Simulation summary

[DFT-PBEsol] LiMg2Mn3O8 in R3m: volume per atom = 10 Å³/atom
[WC] Pb3Zr2HfO9 in Pm: volume per atom = 14 Å³/atom
[DFT-PBEsol] PbZr3O4F6 in Fm-3m, pressure: 8 GPa: volume per atom = 11 Å³/atom
[DFT-PBE] WS3 in P6/mmm: volume per atom = 28 Å³/atom
[DFT (LDA)] SnTiS2Se2 in P3m1, +1% isotropic strain within the (0001) plane: volume per atom = 21 Å³/atom
[DFT-PBE] LuAg2GaO4 in C2/m: volume per atom = 14 Å³/atom
[rev-vdW-DF2] BaSnCO in P3m1: volume per atom = 21 Å³/atom
[PET-OMat-S+D3(BJ) (machine-learned potential)] SnO in Pmn21, -1% uniaxial strain along [001]: volume per atom = 18 Å³/atom; vs experiment: unstrained SnO (P4/nmm): volume 18.13 Å³/atom (296 K, diffraction)
[DFT-PBEsol] Si6C5Ge in Cm: volume per atom = 12 Å³/atom
[PET-OMat-S (machine-learned potential)] shandite Co3InSnS2, -1.5% isotropic strain within the (11-20) plane: volume per atom = 15 Å³/atom
[DFT-PBEsol] Ag5Cl3I2 in Immm, +2% biaxial strain in the (001) plane: volume per atom = 23 Å³/atom
[DFT (r2SCAN)] t-Te, -1.5% axial strain in the [11-20] direction: volume per atom = 36 Å³/atom; vs experiment: unstrained Te (P3121): volume 33.99 Å³/atom (diffraction)
[CHGNet 0.3.0 (machine-learned potential)] ZrMoC2 in R-3m: volume per atom = 12 Å³/atom
[revTPSS] ZrRuSi in P-62m, +3% biaxial strain in the (11-20) plane: volume per atom = 16 Å³/atom; vs experiment: unstrained ZrRuSi (P-62m): volume 15.78 Å³/atom (diffraction)
[DFT-PBE] Ti2Tc3Mn in Cmcm: volume per atom = 15 Å³/atom
[DFT (r2SCAN)] AlWN2 in P-6m2: volume per atom = 10 Å³/atom
[DFT-PBE] TiMoAl6 in P4/mmm, +2% axial strain in the [001] direction: volume per atom = 16 Å³/atom
[DFT-PBEsol] TaNb2P3 in Cm, Cm configuration, 42% heteroatomic pairs: volume per atom = 16 Å³/atom
[PET-OMAD-S (machine-learned potential)] In4AlGaAs4Sb2 in P3m1, -1.6% axial strain in the [1-100] direction: volume per atom = 28 Å³/atom
[DFT (LDA)] In2Al2N3As in Cm, -1.2% axial strain in the [010] direction: volume per atom = 15 Å³/atom
[PW91] LiLaBi2O7 in I-4m2: volume per atom = 16 Å³/atom
[PBE+D3(BJ)] Ta2Mo2O11 in R-3m: volume per atom = 16 Å³/atom
[MACE-MPA-0 (machine-learned potential)] GdB6 in Pm-3m, at 2.5 GPa: volume per atom = 10 Å³/atom; vs experiment: GdB6 (Pm-3m) at ambient pressure: volume 9.93 Å³/atom (diffraction)
[DFT (r2SCAN)] fcc ScH2: volume per atom = 9 Å³/atom; vs experiment: volume 9.12 Å³/atom (diffraction)